Calculated properties

Compound	Space group	Case	Method	Remark	Result	experimental value
NaBH4 (sodium borohydride)	P4_2/nmc	-	HSEsol	in the model cell's axes, which needn't be the real crystal's	single-crystal elastic constant C11 43.9 GPa; single-crystal elastic constant C12 8.3 GPa; single-crystal elastic constant C13 12.5 GPa; single-crystal elastic constant C33 47.4 GPa; single-crystal elastic constant C44 9.8 GPa; single-crystal elastic constant C66 8.7 GPa	-
kagome metal CsTi3Bi5	-	-	optB88-vdW	-	a 5.812 Å; cell length c 9.485 Å	-
Fe2SiO4 (iron orthosilicate)	Pnma	-	HSEsol	-	V/N 10.7 A^3/atom	volume = 11.01 Å³/atom (diffraction)
cubic SrF2	Fm-3m	-	RPBE	without LO-TO splitting	highest phonon wavenumber at q = 0 (without LO–TO splitting) 254 cm⁻¹	highest zone-centre phonon = 383 cm⁻¹ (fluorite, 300 K)
AsSeI	P2_1/c	at the r2SCAN+rVV10 geometry	B3LYP	it relaxed far from the starting structure	calculated VBM–CBM gap 2.46 eV	-
antifluorite magnesium silicide	-	-	OFR2	-	formation energy per atom -0.17 eV atom⁻¹	formation enthalpy = -67 kJ/mol, or -0.23 eV/atom
monoclinic zinc tungstate	-	-	PBE+U	-	static relative permittivity 20.6	static permittivity = 15 (microwave permittivity)
rock-salt CaTe	Fm-3m	on the r2SCAN+rVV10 structure	PBE0	-	calculated VBM–CBM gap 2.94 eV	optical gap = 4.1 eV
NaCaB5O6(OH)6·5H2O	P-1	-	AM05	-	calculated minimum direct band gap 5.40 eV	-
Heusler Ru2TiSn	-	-	r2SCAN	-	a 6.260 Å	-
YAG (Y3Al5O12)	Ia-3d	-	revPBE+D3	-	V/N 10.9 A^3/atom	volume = 10.82 Å³/atom (296 K, diffraction)
zincospiroffite (Zn2Te3O8)	-	-	PBEsol	of the electrons alone, at long wavelengths	refractive index 2.13; optical birefringence 0.279	-
jeppeite (K2Ti6O13)	C2/m	-	r2SCAN	-	V/N 12.7 A^3/atom	volume = 12.73 Å³/atom (diffraction)
NaCl-type rubidium bromide	-	-	PBE	-	clamped-ion dielectric permittivity ε(∞) 2.46	electronic permittivity = 2.33 (rock-salt, square of optical refractive index)
bcc tantalum	-	-	vdW-DF2	-	net magnetization 0.00 μB per atom	-
w-indium nitride	-	-	r2SCAN	-	formation energy per atom -0.10 eV atom⁻¹	formation enthalpy = -21 kJ/mol (wurtzite, 298 K)
L21 Co2MnSn	-	-	PBE+D3	-	V/N 13.0 A^3/atom	volume = 13.57 Å³/atom (diffraction)
SrCrO4	P21/c	on the r2SCAN structure	HSE06 with spin-orbit coupling	-	calculated minimum direct band gap 4.31 eV	-
eulytine (bismuth orthosilicate)	-	-	HSEsol	-	bulk elastic modulus 66 GPa	-
chiolite (Na5Al3F14)	-	-	MACE-MPA-0 (a learned potential that was trained on PBE), at its own relaxed structure and not DFT's	-	formation energy per atom -3.23 eV atom⁻¹	formation enthalpy = -7580 kJ/mol (298 K, thermochemical tables)
Na3VB6O13	P2_12_12_1	-	r2SCAN	-	V/N 10.5 A^3/atom	volume = 10.77 Å³/atom (273 K, diffraction)
Sr2CuO2Br2	I4/mmm	-	BLYP	it relaxed far from the starting structure	V/N 32.7 A^3/atom	volume = 19.50 Å³/atom (diffraction)
Ni2B	I4/mcm	-	PBE+D3	-	a 4.929 Å; cell length c 4.213 Å	a = 4.991, c = 4.247 Å (diffraction)
grossular garnet Ca3Al2Si3O12	-	-	PBE+D3	-	static relative permittivity 9.1	static permittivity = 7.6 (grossularite garnet)
chrysoberyl (beryllium aluminate)	-	-	HSE06	-	a 9.390 Å; cell parameter along the b axis 5.466 Å; cell length c 4.416 Å	a = 9.415, b = 5.481, c = 4.428 Å (diffraction, on the paper's own axes)
rutile magnesium fluoride	P4_2/mnm	-	HSE06	-	single-crystal elastic constant C33 205 GPa; single-crystal elastic constant C44 55.4 GPa; single-crystal elastic constant C66 95.3 GPa	C33 = 204.9 GPa (single crystal, 300 K), C44 = 56.5 GPa (single crystal), C66 = 96 GPa (single crystal)
LaVI5O16	P2_1/c	-	RPBE	-	V spin moment 0.66 Bohr magnetons	-
cubic Laves phase NbCo2	-	-	optB86b-vdW	-	Nb spin moment 0.00 Bohr magnetons; Co spin moment 0.00 Bohr magnetons	-
β-lithium gallate	-	-	r2SCAN	-	clamped-ion dielectric permittivity ε(∞) 3.11	electronic permittivity = 3.03 (along a, by spectroscopic ellipsometry)
ErPt3	Pm-3m	-	LDA	-	a 4.006 Å	a = 4.05 Å (ordered Cu3Au type)
scheelite-type barium tungstate	I4_1/a	-	PBEsol	-	calculated minimum direct band gap 4.75 eV	-
rhombohedral bismuth telluride	-	-	RPBE	it relaxed far from the starting structure	a 4.486 Å; cell length c 39.211 Å	a = 4.38, c = 30.57 Å